compound, symmetry, case, theory, remark, result, measured
BaYAlO4, Imma, -, PBEsol, -, CBM effective mass 0.49 m0, -
Hf2GeSiO8, I-4, "+1.5% biaxial strain in the (001) plane, other dimensions held", r²SCAN, doubtful, harmonic mean of the directional hole effective masses 1.560 m0; E_strained − E_unstrained 8.041 meV/atom, -
In2Au2Sn, P3m1, -, HSE06, -, calculated VBM–CBM gap 0.00 eV, -
wurtzite HgSe, P63mc, -, PBEsol, -, average volume per atom 29.0 A^3/atom, HgSe (F-43m): volume 28.07 Å³/atom (diffraction)
V2AgO6, P-1, at 8 GPa, PBEsol, -, net spin moment 0.00 μB per atom, -
InGa4N2As3, R3m, "+2.4% uniaxial strain along [11-20], other dimensions held", PBEsol, -, average distance from each atom to its closest neighbor 2.219 Å; shortest Ga–X distance (X in the first shell) 1.930 Å; longest center-to-vertex distance in the Ga coordination polyhedron 2.476 Å, -
Mn2Pd3Ni, C2/m, -1.6% uniaxial strain along [010], optPBE-vdW, -, net spin moment 1.53 μB per atom, -
Sr2ZrTiO6, P21/c, -, rigid-ion Morse (force field), -, average volume per atom 13.1 A^3/atom, -
Ti3Ru2Fe, P4/mmm, at 3 GPa, r²SCAN, -, relative volume variation -1.315 %, -
Mn2B, I4/mcm, -1.5% biaxial strain in the (001) plane, PBEsol, -, average volume per atom 8.4 A^3/atom, unstrained Mn2B (I4/mcm): volume 9.29 Å³/atom (diffraction)
Co3Pd2Pt3, P3m1, -, MACE-MPA-0 (machine-learned potential), -, Hill shear modulus 69.81 GPa; E_VRH 187.7 GPa; stiffness matrix element C11 330.1 GPa; stiffness matrix element C12 169.1 GPa; stiffness matrix element C13 123.4 GPa; stiffness matrix element C33 322.7 GPa, -
WMo3S4Se2Te2, P3m1, -, rev-vdW-DF2, -, average volume per atom 20.2 A^3/atom, -
hexagonal YSi2, -, +3.38% shear strain between [1-100] and [11-20], rSCAN, -, calculated VBM–CBM gap 0.00 eV, "unstrained YSi2 (phase not stated): band gap 0 eV (metallic, no gap)"
Mn3Se4, Fd-3m, -, HSE12s, -, density of states within about 0.4 eV of the Fermi energy 0.318 states/eV per atom; electron spin polarization in an energy window around EF 89.78 %; largest atomic spin magnetic moment 4.590 Bohr magnetons, -
ZrNbSn2Te8, Pm, -, rev-vdW-DF2, -, formation energy -0.35 eV atom⁻¹, -
BaReF6, R-3, -, DD-RSH-CAM, -, net spin moment 0.38 μB per atom, -
Ti3AlN, Pm-3m, -3% biaxial strain in the (111) plane, r²SCAN, -, a 4.088 Å; density 4.501 g/cm^3; average distance from each atom to its closest neighbor 2.200 Å; shortest N–X distance (X in the first shell) 2.044 Å; longest center-to-vertex distance in the N coordination polyhedron 2.044 Å; lattice strain perpendicular to the (111) planes 3.753 %, "unstrained Ti3AlN (cubic antiperovskite, Pm-3m): a = 4.11 Å"
HfZr3Mo2Si4, Cm, -, r²SCAN+SOC, doubtful: it includes the strain energy of another functional's geometry, energy relative to the ordered Amm2 structure 0.153 meV/atom, -
KO3I, P21/m, -, rev-vdW-DF2, -, calculated lowest direct band-gap energy E_dir 3.020 eV, "KO3I (P1): optical gap 4.02 eV (single crystal, 298 K, optical absorption edge)"
SnSeTe, C2/m, on the lattice of PtSeTe, r²SCAN+rVV10, -, bulk modulus K 118 GPa, -
CaMnAsH, P4/nmm, at 15 GPa, v2-sregTM, -, density of states within about 0.2 eV of the Fermi energy 0.305 states/eV per atom; electron spin polarization in an energy window around EF -20.09 %; largest atomic spin magnetic moment 1.812 Bohr magnetons, -
ordered BiSe0.2S0.8, Immm, -, r²SCAN, -, average volume per atom 25.8 A^3/atom, -
Mg2Cu3Si-type Mn2Co3Ge, -, -, PBEsol, -, density of states within about 0.4 eV of the Fermi energy 1.166 states/eV per atom; electron spin polarization in an energy window around EF -35.20 %; Hill shear modulus 56.86 GPa; E_VRH 152.9 GPa; stiffness matrix element C11 254.4 GPa; stiffness matrix element C12 141.4 GPa, -
SrTiH4, R-3m, -, r²SCAN+SOC, -, density of states within about 0.2 eV of the Fermi energy 0.334 states/eV per atom, -